First-principles data

DFT-PBEsol predicts that monoclinic silver orthovanadate (No. 15) has a calculated band-gap energy of 0.81 eV.
PBEsol+D3 gives cubic Mg3Cu3Sb4 (No. 215) a calculated band-gap energy of 0.00 eV.
DFT-HSE06 predicts that orthorhombic TaNb3O8 (No. 65) has a calculated band-gap energy of 0.00 eV.
B3LYP predicts that In4PAs3 (Amm2) has a calculated band-gap energy of 0.86 eV.
HSEsol predicts that half-Heusler CdCuSb (using the MgCuSb cell parameters) has a calculated band-gap energy of 0.00 eV.
HSE06@PBE predicts that monoclinic BiSbSTe2 (No. 8) has a calculated band-gap energy of 0.60 eV.
optB88-vdW predicts that AgGaSeTe (P4mm) has a calculated band-gap energy of 0.00 eV.
HSE06@PBE predicts that monoclinic NaTlSb2Se4 (No. 12) (+1% axial strain in the [001] direction) has a calculated band-gap energy of 0.50 eV.
DFT-HSE06 predicts that ZrGe3O8 (C222) has a calculated band-gap energy of 4.01 eV.
PBE0@PBE predicts that cubic carbon (No. 227) (-1.5% axial strain along [110] at fixed cross-section) has a calculated band-gap energy of 5.83 eV. In the lab, unstrained C (diamond, Fd-3m) shows a band gap of 5.5 eV.
HSE06@PBE gives monoclinic Cd3ZnS2Se2 (No. 6) (biaxial ε∥ = -1.2%, (001) plane) a calculated band-gap energy of 1.78 eV.
HSE06@PBE gives tetragonal tantalum dioxyfluoride (No. 131) (at a pressure of 4.5 GPa) a calculated band-gap energy of 3.94 eV. When TaO2F (perovskite-type with empty A site, Pm-3m) at ambient pressure is measured, the band gap is 4.1 eV (powder, diffuse reflectance).